compound; symmetry; functional; B_0 [GPa]; experiment
Ba1 Cr1 O6 Re1; P312; DFT (r2SCAN); 97; -
Se4 Ti3; P6₃/m; DFT (PBEsol); 68; -
Ag4 Hg3 Se9 Sn2; P1; r2SCAN+rVV10; 35; -
CeIr2B; I41/amd; DFT (r2SCAN); 192; -
Co1 Fe3 Ga1; Cm; DFT (r2SCAN); 165; -
GaSiO3; C2/c; r2SCAN+rVV10; 137; -
Nb4 Ni4 P4 V1; I4/m; DFT (r2SCAN); 230; -
perovskite SrIrO₃; Pnma; DFT (r2SCAN); 189; bulk modulus = 187.1 GPa
C3 Ca4 N2 Ni3; C2/m; DFT-LDA; 92; -
Ti6Ga2N; P-3m1; DFT (r2SCAN); 139; -
Nb2Te2S; P21/m; DFT (r2SCAN); 27; -
Rh2CdGa; P4/mmm; DFT (r2SCAN); 178; -